First-principles data

DFT-r2SCAN gives CaIrSn intermetallic [P4/nmm, tetragonal] (at 4.5 GPa) (remark: without LO-TO splitting) a highest Γ-point phonon frequency of 230 cm-1. GW (G0W0@PBE) gives bismuth selenobromide (BiSeBr) [P2_1/m, monoclinic] (in the BiTeBr lattice) a calculated band gap Eg of 2.14 eV. When unstrained BiSeBr (Pnma) is measured, the optical gap is 1.54 eV (light polarised E perpendicular to c). DFT-r2SCAN predicts that corundum-type In2O3 [R-3c] has a lattice constant a of 5.508 Å, a lattice constant c of 14.56 Å, a ρ_calc of 7.231 g/cm3, a mean nearest-neighbour distance of 2.130 Å, a shortest In–X distance (X in the first shell) of 2.130 Å and a d_max from In to its first coordination shell of 2.258 Å. Experiment gives it a = 5.483, c = 14.493 Å (powder XRD) and a density of 7.31 g/cm³ (corundum type, calculated from cell). LMBJ gives Sr2SCl2 [R-3m, rhombohedral] a calculated lowest direct band-gap energy E_dir of 5.476 eV.